Computed values

Task: estimate the DFT (PBEsol) result for Mn4P2O9 (Pnma).
Answer: lowest optical phonon at the zone centre (negative if imaginary) 47.17 cm⁻¹

Q: What does r2SCAN+D3(BJ) give for C4F4S3 (P-1, #2)?
A: The lowest optical phonon at the zone centre (negative if imaginary) is 36.54 cm⁻¹.

Task: estimate the GAM result for FeZn5Cd (Ama2, #40).
Answer: density of states within about 0.4 eV of the Fermi level 0.525 states/eV per atom, spin polarisation near the Fermi level -49.36 % and largest spin moment on one atom 2.271 μB

Q: What does r2SCAN+D3(BJ) give for Kr (Fm-3m)?
A: The volume is 46.3 Å³ per atom.

Task: estimate the hybrid DFT (HSE06) result for PtFeCo6 (Cmmm, #65).
Answer: magnetic moment 2.00 μB per atom

Task: estimate the HISS+SOC result for TaNb2Mo8 (C2/m) (+1% biaxial strain in the (001) plane).
Answer: density of states within about 0.4 eV of the Fermi level 0.379 states/eV per atom

Q: What does PET-OMat-S (machine-learned potential) give for La2SbSe (Fd-3m, #227)?
A: The shear modulus (Hill average) is 29.46 GPa, the Young's modulus (Hill average) is 75.83 GPa, the highest zone-centre vibration of the computed cell is 151.9 cm⁻¹, the energy relative to the R-3m order is -0.194 meV/atom, the Poisson's ratio (Hill average) is 0.287 and the longitudinal speed of sound in a polycrystal is 3.966 km/s.

Q: What does hybrid DFT (HSE06) give for γ-TeO2 (P212121) (-2% uniaxial strain along [001])?
A: The onset of strong absorption (10 per μm) is 4.664 eV, the reflectance at 589 nm is 11.86 %, the refractive index at 589 nm is 2.051, the extinction coefficient at 589 nm is 0.000, the refractive index at 193 nm is 2.162 and the extinction coefficient at 193 nm is 0.964.
Experimentally, unstrained TeO2 (amorphous) has a refractive index of 2.239 (at 486.1 nm, ellipsometry).

Q: What does DFT (PBEsol) give for FeRhAl2 (P4/mmm)?
A: The lowest optical phonon at the zone centre (negative if imaginary) is 177.9 cm⁻¹.

Task: estimate the DFT (LDA) result for Co2FeGa (Fm-3m).
Answer: elastic Debye temperature 486.8 K

Q: What does N12 give for ZrMoVN3 (Imm2, #44)?
A: The volume is 10.3 Å³ per atom.

Task: estimate the PET-MAD-S 1.6 (machine-learned potential) result for rhombohedral Ba2BiSbO6 (+0.5% (0001) biaxial strain).
Answer: volume 15.8 Å³ per atom
When unstrained Ba2BiSbO6 (R-3) is measured, the volume is 15.66 Å³/atom (diffraction).